InAl2Sb3 in P3m1, (11-20) surface, 6.7 Å film
functional: PBE
CBM depth below vacuum: 4.64 eV

t-HfO2 (100) surface, film thickness 3.6 Å
functional: LDA
CBM depth below vacuum: 2.69 eV
measured: HfO2 (phase not stated): electron affinity = 2.7 eV

Hf2SSe3 in Pm, sheet, 2 layers
functional: PBE0@PBE
CBM depth below vacuum: 4.40 eV

rutile CrO2 in P42/mnm, (001) surface, 4.4 Å film
functional: PBE
CBM depth below vacuum: 5.93 eV

NiTeSe (11-20) surface in P3m1, film thickness 3.7 Å
functional: PBEsol
CBM depth below vacuum: 4.32 eV

InSbTe3, sheet
functional: PBE0@PBE
remark: doubtful
CBM depth below vacuum: 4.53 eV

BPC2 in P2221, (110) surface, 8.6 Å film
functional: PBEsol
CBM depth below vacuum: 4.74 eV

ordered Hf0.5Ti0.5O2 (010) surface in P2_12_12, film thickness 10.1 Å
functional: HSE06
CBM depth below vacuum: 3.34 eV

Cs6InAs3 (010) surface in P2_1/m, film thickness 12.9 Å
functional: r2SCAN
CBM depth below vacuum: 1.30 eV

BiSbTe3 in P21/m, sheet, 2 layers
functional: PBE+D3(BJ)
CBM depth below vacuum: 4.32 eV

hexagonal diamond Si (11-20) surface, 3.8 Å film with H-terminated surfaces
functional: PBEsol
CBM depth below vacuum: 2.65 eV

In2AlP2Sb (010) surface in Imm2, film thickness 10.6 Å
functional: r2SCAN
CBM depth below vacuum: 4.21 eV

1T-SnSSe, two-dimensional crystal, layer count 5
functional: r2SCAN+D3(BJ)
remark: doubtful
CBM depth below vacuum: 6.12 eV

Sb4Te5Se in Cm, (010) surface, 8.5 Å film
functional: LDA
CBM depth below vacuum: 4.25 eV

α-GeSe in Pnma, sheet, 2 layers
functional: rSCAN
CBM depth below vacuum: 3.53 eV
measured: GeSe (Pnma): electron affinity = 4.27 eV (ionisation energy less the band gap)

chalcopyrite CuInSe2 (110) surface in I-42d, film thickness 4.1 Å
functional: r2SCAN
CBM depth below vacuum: 3.85 eV
measured: CuInSe2 (chalcopyrite, I-42d): electron affinity = 4.6 eV (p-type)

NaLiAl2S4 in P3m1, (11-20) surface, 5.8 Å film
functional: PBE
CBM depth below vacuum: 3.90 eV

ordered Hf0.4Zr0.6S2 in C2/m, two-dimensional crystal, layer count 2
functional: vdW-DF-cx
CBM depth below vacuum: 5.27 eV

Mg2ZnO3 in P-3m1, (10-10) surface, 10.4 Å film
functional: SCAN
CBM depth below vacuum: 3.72 eV

AlAs, (10-10) film, about 14 Å thick, with N for the outermost As
functional: LDA
CBM depth below vacuum: 4.18 eV

AgHF2 (11-20) surface in R-3m, film thickness 5.6 Å
functional: HSE03
CBM depth below vacuum: 3.36 eV

ordered HfNCl0.5Br0.5 in R3m, two-dimensional crystal, layer count 2
functional: PBE
remark: doubtful
CBM depth below vacuum: 4.20 eV

ZnP2O6 (001) surface in C2/c, film thickness 9.5 Å
functional: PW91
CBM depth below vacuum: 4.65 eV

wurtzite SiGe in P63mc, (10-10) surface, 16.9 Å film, hydrogen-capped
functional: SCAN
CBM depth below vacuum: 3.59 eV

Al4As3F3 (010) surface in Cm, film thickness 4.0 Å
functional: PBE
CBM depth below vacuum: 3.55 eV

half-Heusler LiZnP (110) surface, film thickness 6.1 Å
functional: WC
CBM depth below vacuum: 3.50 eV

Li3AgCl3Br (100) surface in I4mm, film thickness 10.3 Å
functional: HSE03
CBM depth below vacuum: 2.80 eV

GaAlNAs in P3m1, (11-20) surface, 7.0 Å film
functional: r2SCAN
CBM depth below vacuum: 3.77 eV

ordered Sn0.5Ge0.5S0.5Te0.5 (010) surface in Cm, film thickness 6.3 Å
functional: PBE
CBM depth below vacuum: 4.13 eV

PtS2 in P-3m1, sheet, 4 layers
functional: PBEsol
CBM depth below vacuum: 5.05 eV

Li2ScBiS4 in C2/m, (010) surface, 7.6 Å film
functional: SCAN
CBM depth below vacuum: 3.28 eV

zinc-blende InP in F-43m, (110) surface, 10.5 Å film
functional: PBE+D3(BJ)
CBM depth below vacuum: 4.14 eV
measured: electron affinity = 4.4 eV ((110) face, derived from the photoelectric threshold)